DFT results

GFN1-xTB (tight binding) run on trigonal ordered In₀.₅Al₀.₅P₀.₅As₀.₅ (P3m1, no. 156), under uniaxial strain of -3% in the [1-100] direction finished: volume = 23 Å³ per atom
rVV10 run on Cs2HgSe2 (C2/m), +1.2% biaxial strain in the (001) plane finished: calculated smallest direct gap = 1.462 eV [observed: Cs2HgSe2 (Pbam): optical gap = 3.0 eV (at an unstated temperature, by diffuse reflectance, on a powder)]
DFT-r2SCAN run on tetragonal LaPd₆As (P4/mmm, no. 123) finished: volume = 17 Å³ per atom
BLYP run on cubic MgMnRh₂ (Fm-3m, no. 225) (remark: not the ground state) finished: density of states within about 0.2 eV of the Fermi level = 1.058 states/eV per atom, mean Fermi velocity = 2.644 10⁵ m/s, spin polarisation near the Fermi level = 54.85 %, largest spin moment on one atom = 3.703 μB
rev-vdW-DF2 run on trigonal ordered Hf₀.₅Ti₁.₅Sn (P-3m1, no. 164) (remark: doubtful: it includes the strain energy of another functional's geometry) finished: energy of formation = -0.3 eV per atom
PET-OMat-S (machine-learned potential) run on tetragonal RhNi₃Al₄ (P4/mmm, no. 123) finished: volume = 12 Å³ per atom
DFT-PBEsol run on tetragonal Ti₈Co₇Ir (I4/mmm, no. 139), pressure: 4 GPa finished: net moment = 0.3 μB per atom
DFT-PBEsol run on tetragonal TaPd₅Zn₄ (P4/mmm, no. 123) (remark: without LO-TO splitting) finished: top optical phonon = 216 cm⁻¹
DFT-PBEsol run on rhombohedral NbCoSi (R-3m, no. 166) finished: volume = 15 Å³ per atom
DFT-HSE06 run on hexagonal PtNi₇ (P-6m2, no. 187) finished: net moment = 0.8 μB per atom
DFT-PBEsol run on trigonal B₂Al₄As₅P (P3m1, no. 156) finished: lowest optical phonon at the zone centre (negative if imaginary) = 44.48 cm⁻¹
DFT-HSE06 run on rhombohedral Cd₅Zn₂Se₂Te₅ (R3m, no. 160) finished: calculated band gap = 1.1 eV